Computed values

## rhombohedral Gd2C (space group R-3m), -1% [0001] uniaxial strain
r2SCAN results
volume: 23.4 Å³/atom

## orthorhombic BaPdS2 (space group Cmcm), biaxially strained by -3% in the (001) plane
optB88-vdW results
energy relative to the unstrained cell: 17.23 meV/atom
mean in-plane stress, positive in tension: -3.748 GPa

## orthorhombic S (space group Cmme)
r²SCAN+D3(BJ)+SOC results
volume: 24.2 Å³/atom
observed: S (Fddd): volume 25.52 Å³/atom (diffraction)

## trigonal Ru5Pd2Si2Ge2 (space group P3m1)
PBEsol results
density: 9.744 g/cm³
mean distance to the nearest neighbour: 2.492 Å
lattice constant a: 4.118 Å
lattice constant c: 10.67 Å
mean distance from the Pd site to its first shell of neighbours: 2.756 Å

## orthorhombic TaIr2 (space group Cmcm)
r2SCAN results
density: 20.35 g/cm³
mean distance to the nearest neighbour: 2.714 Å
lattice constant a: 3.872 Å
lattice constant c: 3.945 Å
mean distance from the Ir site to its 12 nearest neighbours: 2.786 Å

## trigonal SrGe2Te3 (space group P-3m1)
HSE12 results
elastic constant C13: 32.52 GPa
elastic constant C33: 81.28 GPa
elastic constant C44: 46.24 GPa
Poisson's ratio (Hill average): 0.212
longitudinal speed of sound in a polycrystal: 3.979 km/s
transverse speed of sound in a polycrystal: 2.404 km/s

## orthorhombic ordered W0.5Mo0.5 (space group Cmme)
SCAN results
density of states within about 0.2 eV of the Fermi level: 0.486 states/eV per atom
mean Fermi velocity: 7.754 10⁵ m/s

## triclinic C8H8OS2 (space group P-1), biaxially strained by +0.5% in the (001) plane
rVV10 results
energy relative to the unstrained cell: -0.040 meV/atom
mean in-plane stress, positive in tension: 0.155 GPa